compound & symmetry & theory & remark & result & experimental value \\
\hline
BaIn₂Sb₄ & Pnma & DFT (r2SCAN) & - & a-axis lattice thermal conductivity at 300 K (r2SCAN, phonon BTE) 0.69 W m⁻¹ K⁻¹; b-axis κl at T = 300 K obtained by solving the BTE with the r²SCAN functional 1.32 W m⁻¹ K⁻¹; c-axis phonon thermal conductivity κph at T = 300 K (Boltzmann transport equation, r²SCAN meta-GGA) 0.44 W m⁻¹ K⁻¹; r2SCAN BTE mean free path Λ50 at 50% thermal conductivity accumulation at 300 K 16.1 nm; isotopically pure average lattice thermal conductivity at 300 K (r2SCAN, BTE) 0.82 W m⁻¹ K⁻¹; four-phonon scattering rate of heat-carrying phonons normalized to their total rate at 300 K (Boltzmann equation, r2SCAN functional) 11.8 % & thermal conductivity = 1.7 W/(m K) (polycrystal, 298 K, ingot sample, total, approximate), thermal conductivity = 1.7 W/(m K) (298 K, total, ingot sample, p-type) \\
silver plumbite (Ag₂PbO₂) & C2/c & DFT (r2SCAN) & - & a-axis lattice thermal conductivity at 300 K (r2SCAN, phonon BTE) 2.95 W m⁻¹ K⁻¹; b-axis κl at T = 300 K obtained by solving the BTE with the r²SCAN functional 1.75 W m⁻¹ K⁻¹; c-axis phonon thermal conductivity κph at T = 300 K (Boltzmann transport equation, r²SCAN meta-GGA) 3.11 W m⁻¹ K⁻¹; r2SCAN BTE mean free path Λ50 at 50% thermal conductivity accumulation at 300 K 13.4 nm; isotopically pure average lattice thermal conductivity at 300 K (r2SCAN, BTE) 2.43 W m⁻¹ K⁻¹; four-phonon scattering rate of heat-carrying phonons normalized to their total rate at 300 K (Boltzmann equation, r2SCAN functional) 18.5 % & - \\
ScInTe₃ & Cmc2₁ & r2SCAN+rVV10 & - & a-axis lattice thermal conductivity at 300 K (r2SCAN, phonon BTE) 4.10 W m⁻¹ K⁻¹; b-axis κl at T = 300 K obtained by solving the BTE with the r²SCAN functional 0.64 W m⁻¹ K⁻¹; r2SCAN BTE mean free path Λ50 at 50% thermal conductivity accumulation at 300 K 52.8 nm; four-phonon scattering rate of heat-carrying phonons normalized to their total rate at 300 K (Boltzmann equation, r2SCAN functional) 11.2 %; maximum directional lattice thermal conductivity at 300 K from the Boltzmann transport equation with r2SCAN 4.10 W m⁻¹ K⁻¹ & - \\
MgHg₂Te₃ & Cc & r2SCAN+rVV10 & - & a-axis lattice thermal conductivity at 300 K (r2SCAN, phonon BTE) 0.42 W m⁻¹ K⁻¹; b-axis κl at T = 300 K obtained by solving the BTE with the r²SCAN functional 0.37 W m⁻¹ K⁻¹; c-axis phonon thermal conductivity κph at T = 300 K (Boltzmann transport equation, r²SCAN meta-GGA) 0.45 W m⁻¹ K⁻¹; r2SCAN BTE mean free path Λ50 at 50% thermal conductivity accumulation at 300 K 20.5 nm; isotopically pure average lattice thermal conductivity at 300 K (r2SCAN, BTE) 0.42 W m⁻¹ K⁻¹; four-phonon scattering rate of heat-carrying phonons normalized to their total rate at 300 K (Boltzmann equation, r2SCAN functional) 37.1 % & - \\
Ho₅Pt₂Te₂ & Cmce & DFT (r2SCAN) & without scattering by electrons; metallic, and in good metals electrons carry most of the heat; the lattice part leaves out scattering by electrons, so may be too high & a-axis lattice thermal conductivity at 300 K (r2SCAN, phonon BTE) 0.98 W m⁻¹ K⁻¹; b-axis κl at T = 300 K obtained by solving the BTE with the r²SCAN functional 1.07 W m⁻¹ K⁻¹; c-axis phonon thermal conductivity κph at T = 300 K (Boltzmann transport equation, r²SCAN meta-GGA) 1.13 W m⁻¹ K⁻¹; isotopically pure average lattice thermal conductivity at 300 K (r2SCAN, BTE) 1.06 W m⁻¹ K⁻¹; maximum directional lattice thermal conductivity at 300 K from the Boltzmann transport equation with r2SCAN 1.13 W m⁻¹ K⁻¹ & - \\
TlV3O8 & P21/m & DFT (r2SCAN) & - & a-axis lattice thermal conductivity at 300 K (r2SCAN, phonon BTE) 1.67 W m⁻¹ K⁻¹; b-axis κl at T = 300 K obtained by solving the BTE with the r²SCAN functional 1.34 W m⁻¹ K⁻¹; c-axis phonon thermal conductivity κph at T = 300 K (Boltzmann transport equation, r²SCAN meta-GGA) 0.48 W m⁻¹ K⁻¹; r2SCAN BTE mean free path Λ50 at 50% thermal conductivity accumulation at 300 K 1.9 nm; isotopically pure average lattice thermal conductivity at 300 K (r2SCAN, BTE) 1.17 W m⁻¹ K⁻¹; four-phonon scattering rate of heat-carrying phonons normalized to their total rate at 300 K (Boltzmann equation, r2SCAN functional) 13.0 % & - \\
ordered Ga₀.₂₅Al₀.₇₅N & Cm & DFT (r2SCAN) & - & a-axis lattice thermal conductivity at 300 K (r2SCAN, phonon BTE) 126.48 W m⁻¹ K⁻¹; b-axis κl at T = 300 K obtained by solving the BTE with the r²SCAN functional 173.15 W m⁻¹ K⁻¹; c-axis phonon thermal conductivity κph at T = 300 K (Boltzmann transport equation, r²SCAN meta-GGA) 140.45 W m⁻¹ K⁻¹; r2SCAN BTE mean free path Λ50 at 50% thermal conductivity accumulation at 300 K 569.5 nm; isotopically pure average lattice thermal conductivity at 300 K (r2SCAN, BTE) 150.92 W m⁻¹ K⁻¹; four-phonon scattering rate of heat-carrying phonons normalized to their total rate at 300 K (Boltzmann equation, r2SCAN functional) 1.9 % & - \\
BaW₂O₄(PO₄)₂ & P2₁/c & DFT (r2SCAN) & - & a-axis lattice thermal conductivity at 300 K (r2SCAN, phonon BTE) 4.38 W m⁻¹ K⁻¹; b-axis κl at T = 300 K obtained by solving the BTE with the r²SCAN functional 2.09 W m⁻¹ K⁻¹; c-axis phonon thermal conductivity κph at T = 300 K (Boltzmann transport equation, r²SCAN meta-GGA) 2.31 W m⁻¹ K⁻¹; r2SCAN BTE mean free path Λ50 at 50% thermal conductivity accumulation at 300 K 19.4 nm; isotopically pure average lattice thermal conductivity at 300 K (r2SCAN, BTE) 2.91 W m⁻¹ K⁻¹; four-phonon scattering rate of heat-carrying phonons normalized to their total rate at 300 K (Boltzmann equation, r2SCAN functional) 10.8 % & - \\
Sc₃GaO₆ & R-3 & DFT (r2SCAN) & - & a-axis lattice thermal conductivity at 300 K (r2SCAN, phonon BTE) 13.08 W m⁻¹ K⁻¹; b-axis κl at T = 300 K obtained by solving the BTE with the r²SCAN functional 13.08 W m⁻¹ K⁻¹; c-axis phonon thermal conductivity κph at T = 300 K (Boltzmann transport equation, r²SCAN meta-GGA) 12.03 W m⁻¹ K⁻¹; r2SCAN BTE mean free path Λ50 at 50% thermal conductivity accumulation at 300 K 63.5 nm; isotopically pure average lattice thermal conductivity at 300 K (r2SCAN, BTE) 12.76 W m⁻¹ K⁻¹; four-phonon scattering rate of heat-carrying phonons normalized to their total rate at 300 K (Boltzmann equation, r2SCAN functional) 2.4 % & - \\
SrLaTa₂O₃N₃ & P1 & DFT (r2SCAN) & - & a-axis lattice thermal conductivity at 300 K (r2SCAN, phonon BTE) 2.90 W m⁻¹ K⁻¹; b-axis κl at T = 300 K obtained by solving the BTE with the r²SCAN functional 2.80 W m⁻¹ K⁻¹; c-axis phonon thermal conductivity κph at T = 300 K (Boltzmann transport equation, r²SCAN meta-GGA) 2.42 W m⁻¹ K⁻¹; r2SCAN BTE mean free path Λ50 at 50% thermal conductivity accumulation at 300 K 4.1 nm; isotopically pure average lattice thermal conductivity at 300 K (r2SCAN, BTE) 2.71 W m⁻¹ K⁻¹; four-phonon scattering rate of heat-carrying phonons normalized to their total rate at 300 K (Boltzmann equation, r2SCAN functional) 13.2 % & - \\
MgZn₂BeO₄ & I-42m & DFT (r2SCAN) & - & a-axis lattice thermal conductivity at 300 K (r2SCAN, phonon BTE) 30.17 W m⁻¹ K⁻¹; b-axis κl at T = 300 K obtained by solving the BTE with the r²SCAN functional 30.17 W m⁻¹ K⁻¹; c-axis phonon thermal conductivity κph at T = 300 K (Boltzmann transport equation, r²SCAN meta-GGA) 26.18 W m⁻¹ K⁻¹; r2SCAN BTE mean free path Λ50 at 50% thermal conductivity accumulation at 300 K 82.6 nm; isotopically pure average lattice thermal conductivity at 300 K (r2SCAN, BTE) 31.28 W m⁻¹ K⁻¹; four-phonon scattering rate of heat-carrying phonons normalized to their total rate at 300 K (Boltzmann equation, r2SCAN functional) 5.0 % & - \\
BaAs₂O₆ & C2/c & DFT (r2SCAN) & - & a-axis lattice thermal conductivity at 300 K (r2SCAN, phonon BTE) 3.81 W m⁻¹ K⁻¹; b-axis κl at T = 300 K obtained by solving the BTE with the r²SCAN functional 3.05 W m⁻¹ K⁻¹; c-axis phonon thermal conductivity κph at T = 300 K (Boltzmann transport equation, r²SCAN meta-GGA) 6.04 W m⁻¹ K⁻¹; r2SCAN BTE mean free path Λ50 at 50% thermal conductivity accumulation at 300 K 20.2 nm; isotopically pure average lattice thermal conductivity at 300 K (r2SCAN, BTE) 3.98 W m⁻¹ K⁻¹; four-phonon scattering rate of heat-carrying phonons normalized to their total rate at 300 K (Boltzmann equation, r2SCAN functional) 7.4 % & - \\
Bi₂OS₂ & P4/nmm & r2SCAN+rVV10 & - & a-axis lattice thermal conductivity at 300 K (r2SCAN, phonon BTE) 3.89 W m⁻¹ K⁻¹; b-axis κl at T = 300 K obtained by solving the BTE with the r²SCAN functional 3.89 W m⁻¹ K⁻¹; c-axis phonon thermal conductivity κph at T = 300 K (Boltzmann transport equation, r²SCAN meta-GGA) 0.94 W m⁻¹ K⁻¹; r2SCAN BTE mean free path Λ50 at 50% thermal conductivity accumulation at 300 K 9.6 nm; isotopically pure average lattice thermal conductivity at 300 K (r2SCAN, BTE) 2.91 W m⁻¹ K⁻¹; four-phonon scattering rate of heat-carrying phonons normalized to their total rate at 300 K (Boltzmann equation, r2SCAN functional) 9.6 % & - \\
Ba₃Ta₂O₈ & I4₁/a & DFT (r2SCAN) & - & a-axis lattice thermal conductivity at 300 K (r2SCAN, phonon BTE) 1.47 W m⁻¹ K⁻¹; b-axis κl at T = 300 K obtained by solving the BTE with the r²SCAN functional 1.47 W m⁻¹ K⁻¹; c-axis phonon thermal conductivity κph at T = 300 K (Boltzmann transport equation, r²SCAN meta-GGA) 1.32 W m⁻¹ K⁻¹; r2SCAN BTE mean free path Λ50 at 50% thermal conductivity accumulation at 300 K 20.8 nm; isotopically pure average lattice thermal conductivity at 300 K (r2SCAN, BTE) 1.42 W m⁻¹ K⁻¹; four-phonon scattering rate of heat-carrying phonons normalized to their total rate at 300 K (Boltzmann equation, r2SCAN functional) 5.6 % & - \\
ordered Mg₀.₇₅Hg₀.₂₅S & P-43m & r2SCAN+rVV10 & - & a-axis lattice thermal conductivity at 300 K (r2SCAN, phonon BTE) 5.15 W m⁻¹ K⁻¹; b-axis κl at T = 300 K obtained by solving the BTE with the r²SCAN functional 5.15 W m⁻¹ K⁻¹; c-axis phonon thermal conductivity κph at T = 300 K (Boltzmann transport equation, r²SCAN meta-GGA) 5.15 W m⁻¹ K⁻¹; r2SCAN BTE mean free path Λ50 at 50% thermal conductivity accumulation at 300 K 17.7 nm; isotopically pure average lattice thermal conductivity at 300 K (r2SCAN, BTE) 5.26 W m⁻¹ K⁻¹; four-phonon scattering rate of heat-carrying phonons normalized to their total rate at 300 K (Boltzmann equation, r2SCAN functional) 23.8 % & - \\
Cd₃MnTe₄ & Pmm2 & DFT (r2SCAN) & without scattering by spins & a-axis lattice thermal conductivity at 300 K (r2SCAN, phonon BTE) 5.02 W m⁻¹ K⁻¹; b-axis κl at T = 300 K obtained by solving the BTE with the r²SCAN functional 4.54 W m⁻¹ K⁻¹; c-axis phonon thermal conductivity κph at T = 300 K (Boltzmann transport equation, r²SCAN meta-GGA) 4.63 W m⁻¹ K⁻¹; isotopically pure average lattice thermal conductivity at 300 K (r2SCAN, BTE) 4.78 W m⁻¹ K⁻¹; maximum directional lattice thermal conductivity at 300 K from the Boltzmann transport equation with r2SCAN 5.02 W m⁻¹ K⁻¹ & - \\
MgBe₂Te₃ & Cc & DFT (r2SCAN) & - & a-axis lattice thermal conductivity at 300 K (r2SCAN, phonon BTE) 15.81 W m⁻¹ K⁻¹; b-axis κl at T = 300 K obtained by solving the BTE with the r²SCAN functional 14.65 W m⁻¹ K⁻¹; c-axis phonon thermal conductivity κph at T = 300 K (Boltzmann transport equation, r²SCAN meta-GGA) 15.47 W m⁻¹ K⁻¹; r2SCAN BTE mean free path Λ50 at 50% thermal conductivity accumulation at 300 K 132.4 nm; isotopically pure average lattice thermal conductivity at 300 K (r2SCAN, BTE) 17.28 W m⁻¹ K⁻¹; four-phonon scattering rate of heat-carrying phonons normalized to their total rate at 300 K (Boltzmann equation, r2SCAN functional) 9.0 % & - \\
Ca2Zr3O8 & C2/m & DFT (r2SCAN) & - & a-axis lattice thermal conductivity at 300 K (r2SCAN, phonon BTE) 4.94 W m⁻¹ K⁻¹; b-axis κl at T = 300 K obtained by solving the BTE with the r²SCAN functional 6.75 W m⁻¹ K⁻¹; c-axis phonon thermal conductivity κph at T = 300 K (Boltzmann transport equation, r²SCAN meta-GGA) 7.36 W m⁻¹ K⁻¹; r2SCAN BTE mean free path Λ50 at 50% thermal conductivity accumulation at 300 K 43.2 nm; isotopically pure average lattice thermal conductivity at 300 K (r2SCAN, BTE) 6.32 W m⁻¹ K⁻¹; four-phonon scattering rate of heat-carrying phonons normalized to their total rate at 300 K (Boltzmann equation, r2SCAN functional) 4.4 % & - \\
ordered Mg₀.₇₅Hg₀.₂₅O & Pmn2₁ & r2SCAN+rVV10 & - & a-axis lattice thermal conductivity at 300 K (r2SCAN, phonon BTE) 10.68 W m⁻¹ K⁻¹; b-axis κl at T = 300 K obtained by solving the BTE with the r²SCAN functional 8.18 W m⁻¹ K⁻¹; c-axis phonon thermal conductivity κph at T = 300 K (Boltzmann transport equation, r²SCAN meta-GGA) 13.35 W m⁻¹ K⁻¹; r2SCAN BTE mean free path Λ50 at 50% thermal conductivity accumulation at 300 K 37.8 nm; isotopically pure average lattice thermal conductivity at 300 K (r2SCAN, BTE) 11.07 W m⁻¹ K⁻¹; four-phonon scattering rate of heat-carrying phonons normalized to their total rate at 300 K (Boltzmann equation, r2SCAN functional) 15.0 % & - \\
Cu2SiSeS2 & Imm2 & DFT (r2SCAN) & - & a-axis lattice thermal conductivity at 300 K (r2SCAN, phonon BTE) 6.16 W m⁻¹ K⁻¹; b-axis κl at T = 300 K obtained by solving the BTE with the r²SCAN functional 4.52 W m⁻¹ K⁻¹; c-axis phonon thermal conductivity κph at T = 300 K (Boltzmann transport equation, r²SCAN meta-GGA) 4.06 W m⁻¹ K⁻¹; r2SCAN BTE mean free path Λ50 at 50% thermal conductivity accumulation at 300 K 143.3 nm; isotopically pure average lattice thermal conductivity at 300 K (r2SCAN, BTE) 4.97 W m⁻¹ K⁻¹; four-phonon scattering rate of heat-carrying phonons normalized to their total rate at 300 K (Boltzmann equation, r2SCAN functional) 14.7 % & - \\
In₃CrO₆ & R-3 & DFT (r2SCAN) & without scattering by spins & a-axis lattice thermal conductivity at 300 K (r2SCAN, phonon BTE) 14.44 W m⁻¹ K⁻¹; b-axis κl at T = 300 K obtained by solving the BTE with the r²SCAN functional 14.44 W m⁻¹ K⁻¹; c-axis phonon thermal conductivity κph at T = 300 K (Boltzmann transport equation, r²SCAN meta-GGA) 12.19 W m⁻¹ K⁻¹; isotopically pure average lattice thermal conductivity at 300 K (r2SCAN, BTE) 13.71 W m⁻¹ K⁻¹; maximum directional lattice thermal conductivity at 300 K from the Boltzmann transport equation with r2SCAN 14.44 W m⁻¹ K⁻¹ & - \\
ScVO₂(SO₃)₂ & P2₁/c & DFT (r2SCAN) & - & a-axis lattice thermal conductivity at 300 K (r2SCAN, phonon BTE) 2.03 W m⁻¹ K⁻¹; b-axis κl at T = 300 K obtained by solving the BTE with the r²SCAN functional 1.64 W m⁻¹ K⁻¹; c-axis phonon thermal conductivity κph at T = 300 K (Boltzmann transport equation, r²SCAN meta-GGA) 1.61 W m⁻¹ K⁻¹; r2SCAN BTE mean free path Λ50 at 50% thermal conductivity accumulation at 300 K 19.5 nm; isotopically pure average lattice thermal conductivity at 300 K (r2SCAN, BTE) 1.77 W m⁻¹ K⁻¹; four-phonon scattering rate of heat-carrying phonons normalized to their total rate at 300 K (Boltzmann equation, r2SCAN functional) 23.5 % & - \\
BiTeBr & P3m1 & r2SCAN+D4 & - & a-axis lattice thermal conductivity at 300 K (r2SCAN, phonon BTE) 3.10 W m⁻¹ K⁻¹; b-axis κl at T = 300 K obtained by solving the BTE with the r²SCAN functional 3.10 W m⁻¹ K⁻¹; c-axis phonon thermal conductivity κph at T = 300 K (Boltzmann transport equation, r²SCAN meta-GGA) 0.68 W m⁻¹ K⁻¹; four-phonon scattering rate of heat-carrying phonons normalized to their total rate at 300 K (Boltzmann equation, r2SCAN functional) 11.3 %; r2SCAN BTE mean free path Λ50 at 50% thermal conductivity accumulation at 300 K 20.9 nm; isotopically pure average lattice thermal conductivity at 300 K (r2SCAN, BTE) 2.31 W m⁻¹ K⁻¹ & thermal conductivity = 1.3 W/(m K) (295 K, less the electrons' part, experimental lattice part) \\
BaCu₂GeS₄ & P3₁21 & DFT (r2SCAN) & - & a-axis lattice thermal conductivity at 300 K (r2SCAN, phonon BTE) 1.86 W m⁻¹ K⁻¹; b-axis κl at T = 300 K obtained by solving the BTE with the r²SCAN functional 1.86 W m⁻¹ K⁻¹; c-axis phonon thermal conductivity κph at T = 300 K (Boltzmann transport equation, r²SCAN meta-GGA) 1.76 W m⁻¹ K⁻¹; r2SCAN BTE mean free path Λ50 at 50% thermal conductivity accumulation at 300 K 59.3 nm; isotopically pure average lattice thermal conductivity at 300 K (r2SCAN, BTE) 1.83 W m⁻¹ K⁻¹; four-phonon scattering rate of heat-carrying phonons normalized to their total rate at 300 K (Boltzmann equation, r2SCAN functional) 7.2 % & - \\